Calculated properties

## rhombohedral K3AuS2 in R32, rhombohedral
PBEsol results
volume: 39.0 Å³ per atom

## tetragonal KBiRu2O6 in P4/mmm, tetragonal
SevenNet-l3i5 (machine-learned potential) results
bulk modulus: 180 GPa

## tetragonal Al5SiTe4 in I4/m, tetragonal
PBEsol results
lowest optical phonon at the zone centre (negative if imaginary): 66.81 cm⁻¹

## monoclinic Ba2IrO4 in P2/m, monoclinic
SCAN+rVV10 results
largest spin moment on one atom: 0.573 μB
measured: Ba2IrO4 (I4/mmm): ordered moment = 0.34 μB (for Ir, muon spin rotation)

## tetragonal Fe7Ru3PdNi3 in P4mm, tetragonal
PET-OMat-S (machine-learned potential) results
shear modulus (Hill average): 86.79 GPa
Young's modulus (Hill average): 216.3 GPa
elastic constant C11: 286.3 GPa
elastic constant C12: 24.57 GPa
elastic constant C13: 112.5 GPa
elastic constant C33: 206.3 GPa

## ZrTi4Se10 in P-3m1, at 2 GPa
HISS results
remark: doubtful
theoretical smallest direct gap: 0.910 eV

## β-manganese monoboride, +0.75% axial strain in the [010] direction
PBEsol results
net magnetic moment: 0.88 μB per atom
measured: unstrained MnB (Pnma): saturation moment per atom = 0.9153 μB (polycrystal, 96.2% dense, 5 K, SQUID magnetometry)

## NiIr2Cu3 in Pmmm
HSE06 results
theoretical band gap: 0.00 eV

## tetragonal WCr2PtC in P4/mmm, tetragonal, +1% equibiaxial strain in (001)
HSE06 results
volume: 13.1 Å³ per atom

## tetragonal Ta2Ru4CoNi in P4/mmm, tetragonal
HSEsol results
density of states within about 0.2 eV of the Fermi level: 0.611 states/eV per atom

## Ga2AlPSe3 in Cm, on the lattice of Ga2AlAsSe3
HSE06 results
mean distance to the nearest neighbour: 2.382 Å
mean distance from the P site to its 4 nearest neighbours: 2.407 Å

## orthorhombic Li2TlGaSe4 in Aem2, orthorhombic
PET-OMAD-S (machine-learned potential) results
volume: 25.0 Å³ per atom

## Mg7S2Se2Te3 in R3m
PET-OMat-S+D3(BJ) (machine-learned potential) results
formation energy: -1.08 eV per atom

## cubic ScCu4Sn in F-43m, cubic
r2SCAN-L results
volume: 14.8 Å³ per atom

## trigonal HfZrSe2Te2 in P-3m1, trigonal
rev-vdW-DF2 results
volume: 27.6 Å³ per atom

## orthorhombic CaZn2O3 in Immm, orthorhombic, using the SrZn2O3 cell parameters
HSE06 results
transverse speed of sound in a polycrystal: 2.791 km/s
elastic Debye temperature: 403.1 K

## In2BiTe in P4/mmm
r2SCAN results
density: 7.737 g/cm³
mean distance to the nearest neighbour: 3.105 Å
lattice constant a: 4.424 Å
lattice constant c: 6.210 Å
mean distance from the Te site to its 6 nearest neighbours: 3.120 Å

## monoclinic Cs2RbKCd4Sb4 in C2/m, monoclinic, at 6 GPa
PBEsol results
volume: 27.9 Å³ per atom

## monoclinic Mn2Cl2BrI in Cm, monoclinic, moments aligned in the same direction
PBEsol results
theoretical band gap: 0.84 eV

## monoclinic AmCl2 in P21/c, monoclinic
r2SCAN results
mean electron effective mass: 0.37 electron masses

## tetragonal MnCo2Ni9 in P4/mmm, tetragonal, at 4 GPa
r2SCAN results
lattice constant a: 3.468 Å
lattice constant c: 10.59 Å
density: 9.136 g/cm³
mean distance to the nearest neighbour: 2.449 Å
mean distance from the Mn site to its 12 nearest neighbours: 2.489 Å

## KNaBeGeCl6 in R3, +1% biaxial strain in the (0001) plane
HSE06 results
volume: 29.6 Å³ per atom

## trigonal InAlB2P4 in P3m1, trigonal
HSE06 results
theoretical smallest direct gap: 0.607 eV

## orthorhombic Pd2Pt6In in Imm2, orthorhombic, +1.5% equibiaxial strain in (100)
PBEsol results
density of states within about 0.2 eV of the Fermi level: 1.024 states/eV per atom
energy relative to the unstrained cell: 4.079 meV/atom
mean in-plane stress, positive in tension: 2.673 GPa

## monoclinic Sc4ZrS in C2/c, monoclinic, at 1 GPa
r2SCAN results
volume: 22.8 Å³ per atom

## perovskite yttrium chromite, +1.6% axial strain in the [100] direction
LDA+U results
remark: not the ground state
largest spin moment on one atom: 2.795 μB
measured: unstrained YCrO3 (orthorhombic perovskite, Pnma): ordered moment = 3 μB (for Cr, neutron diffraction)

## Na4GaCl5 in C2/m, +2% biaxial strain in the (001) plane, other dimensions held
PBEsol results
mean electron effective mass: 0.87 electron masses

## trigonal Ga2Al4Sb5P in P3m1, trigonal
r2SCAN results
density: 4.426 g/cm³
mean distance to the nearest neighbour: 2.588 Å
lattice constant a: 4.263 Å
lattice constant c: 21.14 Å
mean distance from the Sb site to its 4 nearest neighbours: 2.647 Å

## cubic Rb2MgMnF6 in Fm-3m, cubic, FM
r2SCAN-L results
remark: doubtful: it includes the strain energy of another functional's geometry
formation energy: -3.10 eV per atom

## orthorhombic SrAgO2 in Cmmm, orthorhombic
HSE06 results
density of states within about 0.2 eV of the Fermi level: 0.069 states/eV per atom

## triclinic PbSnSe2 in P-1, triclinic
HSE06 results
theoretical smallest direct gap: 1.126 eV

## cubic Mo4MnGaSe8 in F-43m, cubic, -1% equibiaxial strain in (111)
r2SCAN results
density of states within about 0.4 eV of the Fermi level: 0.455 states/eV per atom
spin polarisation near the Fermi level: -86.09 %
largest spin moment on one atom: 3.218 μB